Simulation summary

Within DFT-PBE, HfZr$_2$N$_3$ (P2/m) (remark: without LO-TO splitting) is found to have a top optical phonon of 505 cm-1. CuAlTi$_2$O$_6$ (R3) (biaxially strained by +2.4% in the (0001) plane) was studied in GW (G0W0@PBE), where its calculated band gap equals 1.86 eV. CuNi$_4$GaSe$_8$ (F$\bar{4}$3m) (biaxially strained by +1.5% in the (110) plane) was studied in DFT-PBEsol, where its density equals 6.386 g/cm³, its mean distance to the nearest neighbour equals 2.401 Å, its shortest distance from Cu to its first shell of neighbours equals 2.398 Å and its longest distance from Cu to its first shell of neighbours equals 2.407 Å. Within DFT-PBEsol, monoclinic AlNbO$_4$ (-1% [001] uniaxial strain) is found to have a lattice constant a of 12.18 Å, a lattice constant b of 3.776 Å, a lattice constant c of 6.410 Å, a density of 4.340 g/cm³, a mean distance to the nearest neighbour of 1.860 Å and a shortest distance from O to its first shell of neighbours of 1.792 Å. As measured, AlNbO4 (C2/m) has a = 12.156, b = 3.735, c = 6.489 Å (X-ray powder diffraction, on the paper's own axes). Within rev-vdW-DF2, TiSiC$_2$ (Pmm2) is found to have a volume of 11.3 Å³/atom. Within DFT (r2SCAN), Ni4SiGe3 (Pm) (-2% uniaxial strain along [010]) is found to have a volume of 12.9 Å³/atom. Within DFT-PBE, Mo$_2$SSe$_3$ (P$\bar{6}$m2) (remark: doubtful: it includes the strain energy of another functional's geometry) is found to have an energy of formation of -0.70 eV/atom. MnSe (P63mc) was studied in PET-OMat-S (machine-learned potential) (remark: not the ground state), where its elastic constant C44 equals 15.38 GPa, its Poisson's ratio (Hill average) equals 0.341, its longitudinal speed of sound in a polycrystal equals 4.032 km/s, its transverse speed of sound in a polycrystal equals 1.978 km/s and its elastic Debye temperature equals 222.8 K. In the lab, MnSe (cubic, Fm-3m) shows a Debye temperature of 360 K. S (P3121) was studied in DFT-PBE, where its shear modulus (Hill average) equals 3.71 GPa, its Young's modulus (Hill average) equals 9.28 GPa, its elastic constant C11 equals 1.71 GPa, its elastic constant C12 equals 0.60 GPa and its elastic constant C13 equals 1.03 GPa. When S (Fddd) is measured, the Young's modulus is 19.5 GPa. When S (orthorhombic, Fddd) is measured, the shear modulus is 5.3 GPa (single crystal, 298 K, isotropic average). Within GFN1-xTB (tight binding), GaAs (-3% [001] uniaxial strain) is found to have a lowest optical phonon at the zone centre (negative if imaginary) of 215.9 cm⁻¹. Within DFT-PBE, Zn$_2$SeTe (P$\bar{4}$m2) is found to have a bulk modulus of 50 GPa. Within PBE+D3(BJ), W2TiReS8 (P3m1) (remark: doubtful) is found to have a density of states within about 0.4 eV of the Fermi level of 0.300 states/eV per atom, a spin polarisation near the Fermi level of 12.12 % and a largest spin moment on one atom of 0.292 μB. CuAlO$_2$ (P3m1) was studied in MACE-MPA-0 (machine-learned potential) (remark: without LO-TO splitting), where its top optical phonon equals 786 cm-1. As measured, CuAlO2 (delafossite, R-3m) has a highest zone-centre phonon of 767 cm⁻¹ (powder, Raman spectroscopy). Within LDA (VWN), Ru$_2$Co (P6$_3$/mmc) is found to have a calculated band gap of 0.00 eV. Au$_2$SbBi (P4/mmm) was studied in SevenNet-l3i5 (machine-learned potential), where its shear modulus (Hill average) equals 10.22 GPa, its Young's modulus (Hill average) equals 29.31 GPa and its Poisson's ratio (Hill average) equals 0.434. Within PBE+D3(BJ), WSSe (P-3m1) is found to have an energy relative to the P-6m2 order of -2.065 meV/atom.